r2SCAN+rVV10 gives C12H12N2Te2 (P-1) (pressure: 3 GPa) a volume of 9.6 Å³ per atom.

vdW-DF-cx predicts that Cu2CoHfSe4 (I-42m) has a net magnetic moment of 0.37 μB per atom.

GFN1-xTB (tight binding) gives B6As5Sb (Cm) (remark: doubtful) a mean electron effective mass of 0.33 electron masses.

DFT-HSE06 predicts that Pt5Al3 (Pbam) has a formation energy of -1.10 eV per atom. In the lab, it shows a formation enthalpy of -704 kJ/mol (quoted from the de Boer and Pretorius compilations).

DFT-HSE06 gives AuBiTe (C2/c) (biaxially strained by +0.8% in the (001) plane) a calculated band gap of 0.48 eV.

DFT-r2SCAN predicts that Sr3NbFe2S9 (P-3m1) has a calculated band gap of 0.00 eV.

PBEsol+DMFT gives ZnV2Se4 (C2/m) (biaxially strained by +1.5% in the (001) plane) a calculated band gap of 0.00 eV.

DFT-HSE06 predicts that Mg2HgO3 (P2/m) has a calculated band gap of 0.93 eV.

rVV10 predicts that NbW2Se2Te4 (P3m1) has a density of states within about 0.2 eV of the Fermi level of 0.517 states/eV per atom.

rVV10 gives Ag2CdSnTe4 (I-42m) (remark: doubtful: it includes the strain energy of another functional's geometry) a formation energy of -0.13 eV per atom.

DFT-PBEsol predicts that Hf2CN4 (P-3m1) (biaxially strained by +1% in the (0001) plane) has a volume of 12.2 Å³ per atom.

SCAN+rVV10 gives beta-tin monosulfide (biaxially strained by +3% in the (001) plane) a volume of 24.9 Å³ per atom. When unstrained SnS (Pnma) is measured, the volume is 24.19 Å³/atom (diffraction).